DFT results

Calculations on Au2NdSi2 (space group I4/mmm, tetragonal) with rSCAN (remark: not the ground state) yield a magnetic moment per atom of 0.65 μB/atom.
With PBE+U, we obtain for MgAg2V2F14 (space group C2/m) a magnetic moment per atom of 0.00 μB/atom.
With r²SCAN, we obtain for RuCoNi (space group I4mm) (remark: doubtful) a magnetic moment per atom of 0.87 μB/atom.
With vdW-DF2, we obtain for CoBr2 (space group P-3m1) a magnetic moment per atom of 1.00 μB/atom.
Calculations on Li3V2FeO6 (space group P-1) with r²SCAN yield a magnetic moment per atom of 0.00 μB/atom.
With GGA-PBEsol, we obtain for L21 GaNi2Ti (in the unit cell of TiNi2Al) a magnetic moment per atom of 0.00 μB/atom.
When unstrained FeNi3 (Pm-3m) is measured, the saturation moment per atom is 1.183 μB (magnetic induction). With GGA-PBE, we obtain for awaruite (FeNi3) (+1% axial strain in the [001] direction) a magnetic moment per atom of 1.16 μB/atom.
With PBE+U, we obtain for F6NiRbRh (space group Imma, orthorhombic) a magnetic moment per atom of 0.00 μB/atom.
With DFT-LDA, we obtain for beta-Fe2PO5 (space group I41/amd) (at 2.5 GPa) a magnetic moment per atom of 0.00 μB/atom.
With GGA-PBEsol, we obtain for CaMn2Te3 (space group P-3m1, trigonal) (remark: not the ground state) a magnetic moment per atom of 1.58 μB/atom.
With PBE+U, we obtain for BaFe4LaO7 (space group P63mc, hexagonal) a magnetic moment per atom of 0.54 μB/atom.
With vdW-DF, we obtain for FeNi6Pt (space group Cmcm, orthorhombic) a magnetic moment per atom of 0.85 μB/atom.